Simulation summary

We ran SevenNet-l3i5 (machine-learned potential) on hcp thallium metal (at p = 4.5 GPa) and found that its atomic volume is 28 Å³ per atom. Experiment gives Tl (P63/mmc) at ambient pressure a volume of 28.04 Å³/atom (5 K, diffraction).

When trigonal Sn2SrSi2 (space group P-3m1, #164) is calculated with optB86b-vdW, the atomic volume is 27 Å³ per atom.

When monoclinic BaTi2O5 (barium dititanate) (space group C2/m, #12) ((001)-plane biaxial strain: -1.5%) is calculated with SevenNet-0 (machine-learned potential), the atomic volume is 13 Å³ per atom. Measurements on unstrained BaTi2O5 (C2/m) find a volume of 12.68 Å³/atom (diffraction).

When trigonal Zn3MgS4 (space group P3m1, #156) is calculated with PET-MAD-S 1.6+D3(BJ) (machine-learned potential), the atomic volume is 20 Å³ per atom.

When orthorhombic Cr2Cd2O5 (space group Ima2, #46) is calculated with PBE+U, the atomic volume is 13 Å³ per atom.

We ran revPBE+D3(BJ) on rhombohedral Hg2Cd3S4Se (space group R3m, #160) and found that its atomic volume is 26 Å³ per atom.

When rhombohedral MgGeN2 (magnesium germanium nitride) (space group R-3m, #166) ((0001)-plane biaxial strain: +2%) is calculated with vdW-DF-C09, the atomic volume is 10 Å³ per atom.

When CuPt-ordered GaInP2 is calculated with WC, the atomic volume is 23 Å³ per atom.

We ran CHGNet 0.3.0+D3(BJ) (machine-learned potential) on triclinic Si3GeN4SeO (space group P1, #1) ((100)-plane biaxial strain: -0.75%) and found that its atomic volume is 13 Å³ per atom.

When trigonal Ge15Si (space group P3m1, #156) ((0001)-plane biaxial strain: +2.4%) is calculated with SCAN, the atomic volume is 23 Å³ per atom.

We ran PW91 on spinel magnesium thioaluminate and found that its atomic volume is 19 Å³ per atom. In the lab, MgAl2S4 (Pnma) shows a volume of 19.10 Å³/atom (diffraction).

We ran optB88-vdW on fcc copper and found that its atomic volume is 12 Å³ per atom. As measured, it has a volume of 11.49 Å³/atom (180 K, diffraction).

When BaLaCrO4 (space group Cmcm) is calculated with PBE+U, the atomic volume is 14 Å³ per atom.

We ran PET-OMat-S (machine-learned potential) on orthorhombic Rb2Se3 (space group Cmc2_1, #36) (-0.75% [010] uniaxial strain) and found that its atomic volume is 36 Å³ per atom. As measured, unstrained Rb2Se3 (Cmc21) has a volume of 34.02 Å³/atom (diffraction).

We ran DFT (PBE) on orthorhombic HfTa2ZrN4 (space group Cmmm, #65) (at p = 3 GPa) and found that its atomic volume is 11 Å³ per atom.

When alpha-cristobalite SiO2 (space group P41212) (+1% uniaxial strain along [110]) is calculated with DFT (PBE), the atomic volume is 16 Å³ per atom. Experimentally, unstrained SiO2 (P41212) has a volume of 14.40 Å³/atom (338 K, diffraction).

When trigonal SnSi3Ge4 (space group P3m1, #156) ((11-20)-plane biaxial strain: -1%) is calculated with PET-OMat-S (machine-learned potential), the atomic volume is 24 Å³ per atom.

When trigonal tellurium (+2.4% [1-100] uniaxial strain) is calculated with DFT (PBE), the atomic volume is 35 Å³ per atom. Measurements on unstrained Te (P3121) find a volume of 34.00 Å³/atom (diffraction).

When cubic barium titanium oxide (space group Pm-3m, #221) (at p = 4.5 GPa) is calculated with PET-OMat-S (machine-learned potential), the atomic volume is 13 Å³ per atom. When BaTiO3 (Pm-3m) at ambient pressure is measured, the volume is 12.89 Å³/atom (diffraction).

When bcc niobium metal ((001)-plane biaxial strain: -1.5%) is calculated with PET-OMAD-S (machine-learned potential), the atomic volume is 17 Å³ per atom. Experiment gives unstrained Nb (Im-3m) a volume of 18.07 Å³/atom (diffraction).

When MnFe2Pt4Ni5 (space group Pmm2) is calculated with DFT-LDA, the atomic volume is 12 Å³ per atom.

When rhombohedral Ir3La (space group R-3m, #166) (at p = 4 GPa) is calculated with PET-OMat-S (machine-learned potential), the atomic volume is 18 Å³ per atom.

When zincblende aluminium phosphide is calculated with DFT-LDA, the atomic volume is 20 Å³ per atom.

We ran r2SCAN meta-GGA on monoclinic Cu5Pt (space group C2/m, #12) (+0.5% [001] uniaxial strain) and found that its atomic volume is 12 Å³ per atom.

We ran r2SCAN meta-GGA on Sn2GeSiO8 (space group Pmmm) (+1% biaxial strain in the (100) plane) and found that its atomic volume is 11 Å³ per atom.

When Ti2IrPtSi4 (space group Pm) is calculated with DFT (PBEsol), the atomic volume is 14 Å³ per atom.

We ran DFT (PBE) on monoclinic ZnMgO2 (space group Pm, #6) ((001)-plane biaxial strain: -2.25%) and found that its atomic volume is 12 Å³ per atom.

We ran DFT (PBEsol) on orthorhombic NbTaO4 (space group Cmmm, #65) (at p = 10 GPa) and found that its atomic volume is 11 Å³ per atom.

When tetragonal Y6AlC2Pb (space group P4/mmm, #123) ((001)-plane biaxial strain: -2%) is calculated with DFT-LDA, the atomic volume is 21 Å³ per atom.

We ran PBE+D3(BJ) on trigonal Ta3WS7Se (space group P3m1, #156) and found that its atomic volume is 19 Å³ per atom.

When tetragonal RbCsSCl6 (space group I-4m2, #119) is calculated with PET-MAD-S 1.6 (machine-learned potential), the atomic volume is 29 Å³ per atom.

When orthorhombic BaLi2Si4 (space group Ima2, #46) is calculated with DFT (PBE), the atomic volume is 23 Å³ per atom.